First-principles data

formula; space group; system; measured; functional; remark; result
FrSeO2F; P21/m; (010) surface, 13.2 Å film; -; hybrid DFT (HSE06); -; theoretical VBM–CBM gap 5.14 eV
NbMo15; Pm-3m; neutral Mo vacancy (site 3 of 4), 32-atom cell; -; r2SCAN+D3(BJ)-ATM; -; DOS near EF (about ±0.4 eV) 0.583 states/eV per atom
rhombohedral yttrium silver aluminum germanide (YAgAl₄Ge₂); R3̄m, #166; -; -; MACE-MPA-0 (machine-learned potential); -; volume per atom 20.3 Å3/atom
Ga2AlN3; C2221; (110) surface, 8.5 Å film; -; DFT-LDA; doubtful: it includes the strain energy of another functional's geometry; surface energy 3.71 J/m²
Sc8Nb12Ge11As; Imm2; -; -; hybrid DFT (HSE06); -; DOS near EF (about ±0.4 eV) 0.398 states/eV per atom
cubic chromium manganese cobalt silicide (CrMnCoSi); F4̄3m, #216; (110) facet, 5.9 Å thick; -; PBEsol+DMFT; -; "highest long-lived on-site d-electron moment in the paramagnetic (PM) phase 3.165 μB; largest instantaneous d-electron local moment 3.416 μB"
BiNiF6; R-3; Cd substituting for Ni, 1 in 4; -; r2SCAN+rVV10; -; DOS near EF (about ±0.4 eV) 0.118 states/eV per atom
monoclinic tin germanide (SnGe); Cm, #8; silicon-on-germanium substitution (site 4 of 4), 1/16 substitution; -; DFT (r2SCAN); -; DOS near EF (about ±0.4 eV) 0.106 states/eV per atom
cubic Pd₂AgSn intermetallic; Fm3̄m, #225; (110) facet, 4.5 Å thick; -; hybrid DFT (HSE06); -; DOS near EF (about ±0.2 eV) 0.339 states/eV per atom
tetragonal magnesium carbide (MgC₂); P4₂/mnm, #136; gold-on-magnesium substitution, 1/16 substitution; -; PET-OMat-S (machine-learned potential); -; energy of substitution 3.03 eV
tetragonal UAsS; P4/nmm, #129; -; saturation moment per atom 0.39 μB (4.2 K, spontaneous moment from easy-axis magnetisation); PBEsol+SOC; doubtful: the cells may be in different spin or electronic states, so their differences needn't come from the stated change; magnetic moment 0.45 μB per atom
tetragonal strontium nickel antimonide (Sr₃Ni₄Sb₄); I4̄2m, #121; lanthanum-on-strontium substitution, 1/9 substitution; -; r2SCAN+rVV10; -; energy of substitution -0.28 eV
tetragonal MgAu₅Cu₄ intermetallic; P4/mmm, #123; -; -; r2SCAN+SOC; -; theoretical VBM–CBM gap 0.00 eV
MgScZr2; P4mm; (110) surface, 4.5 Å film; -; HSE03; doubtful: it includes the strain energy of another functional's geometry; surface energy 1.25 J/m²
Nb5Ga3; I4/mcm; (101) surface, 4.5 Å film; -; DFT (PBEsol); -; work function φ 4.21 eV
monoclinic palladium aluminum antimonide (Pd₈Al₂Sb); C2/m, #12; (100) facet, 13.2 Å thick; -; DFT (r2SCAN); -; surface energy 1.63 J/m²
triclinic vanadium oxide (V₅O₁₂); P1, #1; neutral vanadium monovacancy (site 4 of 5), periodic cell with 34 atoms; -; DFT (r2SCAN); doubtful: the cell, or its vacuum, may be too small for this result; "total spin moment per cell 3 μB; largest on-site spin moment 1.814 μB"
VO₂(R); -; ruthenium-on-vanadium substitution, 25% Ru substitution; -; MS2; doubtful; "DOS near EF (about ±0.4 eV) 0.430 states/eV per atom; spin polarisation near the Fermi level 82.62 %; total spin moment per cell 1.002 μB; largest on-site spin moment 1.034 μB"
tetragonal Ni₆CuAgAl₄ intermetallic; I4/mmm, #139; -; -; DFT (PBEsol); -; "DOS near EF (about ±0.4 eV) 0.491 states/eV per atom; GH 51.83 GPa; E_VRH 141.4 GPa; maximum phonon frequency at Γ (simulation cell) 370.6 cm^-1; ΔE_mix vs. P4/mmm Ni₃CuAl₂ and P4/mmm Ni₃AgAl₂ 20.07 meV per atom; Poisson's ratio (Hill) 0.364"
Zr6IrTeSe; P-62c; -; -; SOGGA; doubtful: it includes the strain energy of another functional's geometry; ΔE_mix vs. P6̄2m Zr₆IrTe₂ and P6̄2m Zr₆IrSe₂ 14.01 meV per atom
rhombohedral CoNi₄ intermetallic; R3̄m, #166; neutral cobalt monovacancy, periodic cell with 35 atoms; -; DFT (PBEsol); -; "DOS near EF (about ±0.4 eV) 1.380 states/eV per atom; spin polarisation near the Fermi level -64.45 %; total spin moment per cell 27.67 μB; largest on-site spin moment 1.758 μB"
monoclinic Bi₂SSeTe; Pm, #6; -; -; PET-OMat-S+D3(BJ) (machine-learned potential); -; bulk modulus 35 GPa
hexagonal MoRu₄Co intermetallic; P6̄m2, #187; (112̄0) facet, 6.7 Å thick; -; DFT (r2SCAN); -; "DOS near EF (about ±0.2 eV) 1.041 states/eV per atom; spin polarisation near the Fermi level 6.32 %; largest on-site spin moment 2.144 μB"
tetragonal Y₄P₃Se; I4/mmm, #139; hafnium-on-yttrium substitution (next to 5 P and 1 Se), 1/16 substitution; -; DFT (r2SCAN); -; energy of substitution 1.60 eV
tetragonal VRb₂Cl₅Br; I4mm, #107; indium-on-vanadium substitution, 1/4 substitution; -; DFT (r2SCAN); doubtful: the run may have ended in a false, metastable or unconverged electronic or spin state; "DOS near EF (about ±0.4 eV) 0.241 states/eV per atom; spin polarisation near the Fermi level 77.04 %; largest on-site spin moment 0.815 μB"
monoclinic Zn₄Ga₅Al₂ intermetallic; C2/m, #12; (001) facet, 12.1 Å thick; -; DFT (PBEsol); -; theoretical VBM–CBM gap 0.00 eV
hexagonal MoSeTe; P6₃mc, #186; freestanding sheet, 2-layer; -; DFT-LDA; -; theoretical min. direct gap 0.735 eV
LaNiCuAl2; P4/nmm; (100) surface, 4.2 Å film; -; rMS-RPBEl; doubtful; DOS near EF (about ±0.2 eV) 0.823 states/eV per atom
orthorhombic Y₅AgZn₂ intermetallic; Fmmm, #69; aluminum-on-zinc substitution, 1/8 substitution; -; DFT-LDA; doubtful: it includes the strain energy of another functional's geometry; energy of substitution -0.15 eV
orthorhombic Zn₆Mg₂Cs₂AsP₅; Fmm2, #42; -; -; r2SCAN0; doubtful: it includes the strain energy of another functional's geometry; ΔE_mix vs. Pmm2 CsMgZn₃As₃ and Pmm2 CsMgZn₃P₃ 4.742 meV per atom
orthorhombic indium gallium arsenide (InGa₂As₃); Pmm2, #25; aluminum-on-gallium substitution (site 2 of 3), 1/8 substitution; -; DFT (r2SCAN); -; energy of substitution -0.34 eV
tetragonal Ru₆IrAg intermetallic; P4/mmm, #123; platinum-on-silver substitution, 1/4 substitution; -; DFT (r2SCAN); -; "unit cell dimension a 3.813 Å; cell length c 7.671 Å; average nearest-neighbor distance at the 12-coordinate dopant site 2.704 Å; ΔV/V (per-atom volumes) -0.336 %"